First-principles data

| crystal | symmetry | system | method | remark | result | observed |
|---|---|---|---|---|---|---|
| Sn<sub>2</sub>GeSeTe<sub>2</sub> | P-3m1, trigonal | - | PET-OMAD-S (machine-learned potential) | - | enthalpy of formation -0.28 eV atom⁻¹ | - |
| BaSiO3 | Amm2 | -2% biaxial strain in the (001) plane | rigid-ion Morse (force field) | - | strain-induced change in total energy 8.934 meV/atom; mean biaxial stress (tension positive) -5.529 GPa | - |
| molybdenum phosphide MoP | I4<sub>1</sub>md, tetragonal | - | LAK | - | calculated band gap 0.00 eV | MoP (P-6m2): band gap = 0 eV (a metal, no gap) |
| cadmium mercury zinc telluride CdHgZnTe<sub>3</sub> | P1, triclinic | ordered Cm structure with 71% unlike-atom pairs | PET-OMat-S (machine-learned potential) | - | average volume per atom 34.1 Å3/atom | - |
| Co<sub>2</sub>GeSi | P2<sub>1</sub>, monoclinic | - | PBEsol | - | average volume per atom 11.2 Å3/atom | - |
| La-Zn compound LaZn | Pm-3m, cubic | - | PBE | - | DOS near E<sub>F</sub> (about ±0.2 eV) 1.062 states/eV per atom; average electron speed at the Fermi level 3.964 10⁵ m/s | - |
| Mn-Co compound Mn<sub>3</sub>Co | P4/mmm, tetragonal | - | PBE | doubtful | average volume per atom 11.7 Å3/atom | - |
| AsI<sub>3</sub> | R-3, rhombohedral | uniaxial strain ∥ [1-100]: -0.8% | r2SCAN+D3(BJ) | - | average volume per atom 38.3 Å3/atom | unstrained AsI3 (R-3): volume = 40.19 Å³/atom (diffraction) |